Computed values

1. W3MoTe8 [P-6m2], +3% biaxial strain in the (0001) plane: rev-vdW-DF2 electron effective mass 0.73 m_e
2. cubic PbTiO3 [Pm-3m], started as Pm-3m: r²SCAN volume 12.2 Å³/atom [experimental value: PbTiO3 (P4mm): volume = 12.67 Å³/atom (158 K, diffraction)]
3. raspite (PWO), +1% uniaxial strain along [100]: PET-OMat-S (machine-learned potential) volume 16.0 Å³/atom [experimental value: unstrained PbWO4 (P21/c): volume = 14.89 Å³/atom (diffraction)]
4. LaRhSi₃ [I4mm, #107], +3.6% shear strain between [100] and [001]: GGA-PBEsol (remark: without LO-TO splitting) highest zone-center phonon 371 cm-1
5. half-Heusler MnPtSn, +1% biaxial strain in the (111) plane: SevenNet-0 (machine-learned potential) energy relative to the unstrained cell 1.324 meV/atom, mean in-plane stress, positive in tension 1.063 GPa
6. Sc₂Ge₂Se₂S₃ [P3m1, #156], -0.5% biaxial strain in the (0001) plane: LDA calculated band gap 0.74 eV
7. TiN (titanium nitride) [Fm3̄m, #225], on the lattice of HfN: r²SCAN density of states within about 0.2 eV of the Fermi level 0.549 states/eV per atom, mean Fermi velocity 5.762 10⁵ m/s
8. NbW [Pm3̄m, #221]: r²SCAN elastic constant C44 56.53 GPa, Poisson's ratio (Hill average) 0.365, longitudinal speed of sound in a polycrystal 4.988 km/s, transverse speed of sound in a polycrystal 2.299 km/s, elastic Debye temperature 300.8 K
9. Co₄Hf₄Ge₇ [I4/mmm, #139], -1% biaxial strain in the (001) plane: r²SCAN calculated band gap 0.00 eV
10. KMgSb [P4/nmm, #129]: GW (G0W0@PBE) calculated smallest direct gap 2.163 eV
11. HfSnSe₂Te₂ [Pm, #6]: rVV10 density of states within about 0.2 eV of the Fermi level 0.233 states/eV per atom
12. Ta7NbC2N2 [Pm], -2.4% biaxial strain in the (010) plane: LDA density of states within about 0.4 eV of the Fermi level 0.359 states/eV per atom
13. GeSi2N4 [Pm], -2% biaxial strain in the (100) plane: HSE06@PBE calculated band gap 5.44 eV
14. ScZnAlC₂ [P4̄m2, #115], at 12 GPa: MACE-MPA-0 (machine-learned potential) (remark: without LO-TO splitting) highest zone-center phonon 610 cm-1
15. MgCdZn₂O₄ [Pm, #6], +2% uniaxial strain along [001], other dimensions held: LDA mean distance to the nearest neighbour 1.983 Å, shortest distance from Cd to its first shell of neighbours 2.148 Å, longest distance from Cd to its first shell of neighbours 2.201 Å
16. Cu₂Cd [P6₃/mmc, #194], +2% uniaxial strain along [11-20]: PET-OMat-S (machine-learned potential) energy relative to the unstrained cell 1.330 meV/atom, uniaxial stress, positive in tension 1.415 GPa
17. ZrO2 [Pca21], +1.5% uniaxial strain along [010]: GGA-PBE calculated band gap 3.80 eV [experimental value: unstrained ZrO2 (phase not stated): band gap = 5.8 eV (indirect)]
18. GeSi7C8 [P3m1]: GGA-PBEsol hole mass (harmonic mean over directions) 0.622 m_e
19. PtNiSi₂ [Pmn2₁, #31], at 12 GPa: GGA-PBEsol volume 12.7 Å³/atom
20. Bi₂O₅ [Cmmm, #65]: MACE-MPA-0 (machine-learned potential) (remark: without LO-TO splitting) highest zone-center phonon 531 cm-1
21. HfSSe [P2₁/m, #11], -0.8% uniaxial strain along [001]: PBE+D3(BJ) (remark: without LO-TO splitting) highest zone-center phonon 313 cm-1
22. ordered HgS₀.₅Se₀.₅ [P3m1, #156]: GGA-PBEsol density 7.803 g/cm³, mean distance to the nearest neighbour 2.579 Å, lattice constant a 4.252 Å, lattice constant c 6.963 Å, mean distance from the Hg site to its 4 nearest neighbours 2.607 Å
23. ordered MgS₀.₆Se₀.₄ [R3m, #160]: PBEsol+D3 volume 23.9 Å³/atom
24. KLiNb₂O₆ [R3, #146]: GGA-PBE volume 12.9 Å³/atom
25. YGa₃ [Pm3̄m, #221]: GGA-PBEsol density of states within about 0.2 eV of the Fermi level 0.437 states/eV per atom, shear modulus (Hill average) 43.97 GPa, Young's modulus (Hill average) 110.5 GPa, elastic constant C11 133.2 GPa, elastic constant C12 47.05 GPa, elastic constant C44 44.56 GPa
26. Y₂CdS₄ thiospinel, +0.5% biaxial strain in the (001) plane: LDA volume 23.9 Å³/atom
27. NaMg₄LaBi₄ [P2/m, #10]: PBEsol+D3(BJ) electron effective mass 0.20 m_e
28. LuNbO₄ (lutetium niobate) [Cmmm, #65]: RPBE (remark: doubtful) hole mass (harmonic mean over directions) 3.782 m_e
29. TiF₂Br₂ [Cmmm, #65], +2% biaxial strain in the (010) plane, other dimensions held: PBE+D3(BJ) calculated band gap 0.65 eV
30. SnZn₂PSb [P4mm, #99]: GGA-PBE volume 25.2 Å³/atom
31. 2H delafossite copper gallium oxide, +3% biaxial strain in the (0001) plane, other dimensions held: GGA-PBEsol (remark: doubtful) hole mass (harmonic mean over directions) 3.594 m_e
32. NbWSe₄, nanosheet: GGA-PBEsol lattice constant a 3.355 Å, lattice constant b 5.806 Å, mean distance to the nearest neighbour 2.538 Å, height between the outermost atoms 3.404 Å, shortest distance from W to its first shell of neighbours 2.524 Å, longest distance from W to its first shell of neighbours 2.545 Å